[PBE+D3(BJ)] GeBi2I2 (space group R-3m), -2.4% biaxial strain in the (0001) plane: energy relative to the unstrained cell = 8.969 meV/atom, mean in-plane stress, positive in tension = -1.805 GPa
[GFN1-xTB (tight binding)] Sn5SiGe6 (space group P31m), +2% biaxial strain in the (0001) plane, other dimensions held: energy relative to the unstrained cell = 10.04 meV/atom, mean in-plane stress, positive in tension = 2.826 GPa
[DFT (LDA)] Al2PAs (space group R3m), +2.25% biaxial strain in the (11-20) plane: calculated smallest direct gap = 1.744 eV
[DFT-r2SCAN] Ga3O4 (space group Fd-3m), -0.8% uniaxial strain along [001]: calculated band gap = 0.0 eV
[DFT (LDA)] GaN (gallium(III) nitride), +2% biaxial strain in the (0001) plane (remark: without LO-TO splitting): highest zone-center phonon = 701 cm-1 [expt.: unstrained GaN (P63mc): highest zone-centre phonon = 692 cm⁻¹ (300 K, inelastic x-ray scattering)]
[HSEsol] orthorhombic tin(II) fluoride: calculated band gap = 4.3 eV
[DFT-PBE] FeNiP (space group Pm), -2% biaxial strain in the (010) plane: largest spin moment on one atom = 1.935 μB, mean in-plane stress, positive in tension = -7.205 GPa
[rSCAN] PbSn4Te5 (space group I4/mmm), +3% biaxial strain in the (100) plane, other dimensions held: energy relative to the unstrained cell = 17.62 meV/atom, mean in-plane stress, positive in tension = 2.645 GPa
[DFT-PBEsol] SrTiPt2Ga2 (space group Imm2), at 0.5 GPa: density of states within about 0.2 eV of the Fermi level = 0.671 states/eV per atom
[DFT-PBEsol] Pt2IrIn (space group P4/mmm) (remark: without LO-TO splitting): highest zone-center phonon = 199 cm-1
[DFT-PBE] YAlO3 (yttrium monoaluminate) (space group R-3c): volume = 10 Å³/atom [expt.: YAlO3 (P63/mmc): volume = 12.34 Å³/atom (diffraction)]
[MACE-MPA-0 (machine-learned potential)] FeCoSn2 (space group P6/mmm): formation energy = -0.1 eV/atom
[PET-OMAD-S (machine-learned potential)] Hf2Ta5N7 (space group C2/m): lowest optical phonon at the zone centre (negative if imaginary) = -127.4 cm⁻¹
[DFT-PBE] L10 NiFe: formation energy = -0.1 eV/atom
[DFT-PBEsol] Mn (manganese metal) (space group Fmmm), at 10 GPa: magnetic moment = 0.0 μB/atom
[DFT-r2SCAN] MnFe2 (space group Fmmm): magnetic moment = 1.8 μB/atom